formula & space group & case & theory & remark & result & experiment \\
\hline
YZr$_2$N$_3$ & P-3m1 & - & LDA & - & theoretical E$_{gap}$ 0.00 eV & - \\
VTiCN & R3m & - & HISS & - & average volume per atom 8.9 Å³ per atom & - \\
Na2Rh & Fm-3m & - & PBEsol & - & DOS within ~0.2 eV of E$_F$ 2.085 states/eV per atom; Fermi-surface average of v$_F$ 1.182 10⁵ m/s; spin polarization ratio near the Fermi energy -69.71 %; largest atomic spin magnetic moment 0.676 μB & - \\
fluorite-type PtSn$_2$ & - & +2% equibiaxial strain in (111), other strain components zero & PET-OMAD-S (machine-learned potential) & - & lowest zone-centre optic mode frequency (negative when imaginary) 110.4 cm^-1 & - \\
Lu5YO9 & P31m & - & r2SCAN & - & hole effective mass (harmonic mean over directions) 0.955 m_e & - \\
W2CoPt & Pmm2 & - & PET-OMat-S (machine-learned potential) & - & E$_{form}$ -0.06 eV/atom & - \\
MgZn$_2$Te$_3$ & Cmc2$_1$ & - & CAM-B3LYP & - & theoretical minimum direct band gap 5.058 eV & - \\
Ca4BiTe2I & I4/mmm & - & LDA & - & incompressibility 39 GPa & - \\
Y$_3$Rh$_2$Ag & P4/mmm & biaxially strained by +1.5% in the (001) plane & HSE06 & - & average volume per atom 21.7 Å³ per atom & - \\
SeO$_2$ & Pmc2$_1$ & - & HSE06+D3 & - & maximum first-shell bond length around oxygen 1.791 Å & - \\
Ba$_2$SrMn$_2$O$_8$ & R-3m & biaxially strained by +1.5% in the (0001) plane & HSE06 & without LO-TO splitting & highest Γ-point phonon frequency 895 cm^-1 & - \\
Ru$_2$Ga$_2$Ge & P-3m1 & - & r2SCAN & - & phonon-limited basal-plane resistivity at room temperature 23.72 μΩ cm; c-axis electron-phonon resistivity at room temperature 31.84 μΩ cm; EPC constant λ 0.558; mean free path l$_e$ of conduction electrons at room temperature 4.650 nm & - \\
BaBO$_3$ & P1 & - & r2SCAN & - & maximum first-shell bond length around boron 1.451 Å & - \\
Au4GeBi2S & I4/mmm & - & HSE06 & - & E$_{form}$ 0.16 eV/atom & - \\
ordered CdS$_{0.5}$Te$_{0.5}$ & P-4m2 & [100] axis strained uniaxially by +1.2% & PBEsol on HSE06 bands with spin–orbit coupling & - & one-third of the trace of the electron mobility tensor at room temperature 646.9 cm2/V·s; electron mobility parallel to the applied stress at room temperature 642.5 cm2/V·s; average electron mobility perpendicular to the stress at room temperature 649.0 cm2/V·s; 300 K hole mobility μ$_p$, avg. over crystal directions 92.35 cm2/V·s; 300 K mobility of holes in the loading direction 90.42 cm2/V·s; mean transverse hole mobility μ$_h$ (⊥ loading axis, T = 300 K) 93.31 cm2/V·s & - \\
wurtzite GaN & P6$_3$mc & applied [0001]–[1-100] shear of +3% & r2SCAN & without LO-TO splitting & highest Γ-point phonon frequency 696 cm^-1 & unstrained GaN (P63mc): highest zone-centre phonon = 692 cm⁻¹ (300 K, inelastic x-ray scattering) \\
SnGe6Si & P3m1 & - & revTPSS & - & average volume per atom 24.2 Å³ per atom & - \\
Al$_3$N$_2$P & Imm2 & biaxially strained by -1.6% in the (001) plane & LDA & - & strain energy E$_s$ 3.994 meV per atom; mean biaxial stress (tension positive) -3.082 GPa & - \\
MnPtBr$_6$ & R-3 & - & r2SCAN & - & average volume per atom 26.5 Å³ per atom & - \\
ordered In$_{0.25}$Ga$_{0.5}$Al$_{0.25}$As & Pmm2 & biaxially strained by +0.8% in the (100) plane & r2SCAN & - & theoretical minimum direct band gap 0.842 eV & - \\
Li$_2$GeSe$_2$Te & Imm2 & - & r2SCAN & without LO-TO splitting & highest Γ-point phonon frequency 361 cm^-1 & - \\
Rb$_2$InScS$_4$ & P2/m & - & r²SCAN+D3(BJ)-ATM & - & E$_{form}$ -1.62 eV/atom & - \\
Ga4N3P & Cm & - & r²SCAN+D3(BJ)-ATM & - & E$_{form}$ -0.41 eV/atom & - \\
ZrTaMn$_2$ & Cmmm & - & r2SCAN & - & ρ$_{calc}$ 10.53 g/cm³; mean NN distance 2.668 Å; average bond length from Zr to its 8 closest atoms 2.747 Å & - \\
BaZnO$_2$ & R-3m & - & HSE06 & - & theoretical minimum direct band gap 4.555 eV & - \\
L21 ScCu$_2$In & - & biaxially strained by -2% in the (001) plane & PBEsol & - & average volume per atom 15.5 Å³ per atom & unstrained ScCu2In (Fm-3m): volume = 16.09 Å³/atom (diffraction) \\
Zn$_5$NiO$_6$ & C2/m & applied [100]–[010] shear of +4.5% & WC & - & largest atomic spin magnetic moment 1.535 μB & - \\
Zn$_2$As & P4/nmm & - & rMS-RPBEl & - & DOS within ~0.2 eV of E$_F$ 0.320 states/eV per atom & - \\
Mo$_2$Co$_3$Ag & P-6m2 & - & r2SCAN & - & lowest zone-centre optic mode frequency (negative when imaginary) 53.60 cm^-1 & - \\
NO$_2$ & Im-3 & under 4 GPa pressure & PET-MAD-S 1.6+D3(BJ) (machine-learned potential) & - & average volume per atom 10.7 Å³ per atom & NO2 (Im-3) at ambient pressure: volume = 12.94 Å³/atom (100 K, diffraction) \\
SiBr$_4$ & I-42m & under 1 GPa pressure & HSE06+D3 & - & theoretical minimum direct band gap 5.566 eV & - \\
BaPdSiGe2 & I4mm & - & PBEsol & - & lowest zone-centre optic mode frequency (negative when imaginary) 110.5 cm^-1; phonon-limited basal-plane resistivity at room temperature 15.38 μΩ cm; c-axis electron-phonon resistivity at room temperature 26.43 μΩ cm; EPC constant λ 0.427; mean free path l$_e$ of conduction electrons at room temperature 8.868 nm & - \\